Calculations on ordered Hf0.5Ti0.5MoSi2 [Pmm2, #25] with PW91 yield a calculated band gap of 0.00 eV. Calculations on Mo2Si6W [C222, #21] (under biaxial strain of +2% in the (010) plane) with r2SCAN yield a longest distance from Si to its first shell of neighbours of 2.713 Å and a strain normal to the (010) plane of -0.852 %. Calculations on Cs4HfGeCl12 [R-3m] with HSE06 yield a calculated band gap of 3.96 eV. Calculations on C2SiZr [P3m1, #156] (under biaxial strain of -0.8% in the (0001) plane) with r2SCAN+D3(BJ)-ATM yield a mean electron effective mass of 0.73 m_e. With PBEsol, we obtain for Hf3Ge2SiN8 [Pm] a calculated band gap of 2.05 eV. With PBE, we obtain for Ag4NiPdSn2 [P-4m2, #115] ([001], [110] shear strain component = +4.5%) an energy relative to the unstrained cell of 5.174 meV/atom and a shear stress of 2.000 GPa. Calculations on Ag2AlLi [P4/mmm, #123] (under biaxial strain of +1.5% in the (001) plane) with BLYP (remark: without LO-TO splitting) yield a highest zone-center phonon frequency of 296 cm-1. In experiments on GaAlO3 (alloy, R-3c), the band gap is 6.45 eV (film, XPS energy-loss onset). With HSE06@PBE, we obtain for GaAlO3 [R3c] a calculated smallest direct gap of 5.389 eV. Calculations on cubic AgCl6K2Sb with PBEsol yield a volume of 28.7 Å³/atom. Experimentally, Nb2O5 (phase not stated) has an electron mass of 3 m_e (density-of-states). With PBEsol, we obtain for B-Nb2O5 [C2/c] a mean electron effective mass of 1.21 m_e. With PBE, we obtain for Al3Co2Mn3 [P-6m2, #187] (fixed Mn3Ir2Al3 cell) a density of states within about 0.2 eV of the Fermi level of 0.455 states/eV per atom, a spin polarisation near the Fermi level of 36.14 % and a largest spin moment on one atom of 3.423 μB. Calculations on Fe2CoNi [P2/m] with EAM (force field) yield a volume of 11.4 Å³/atom.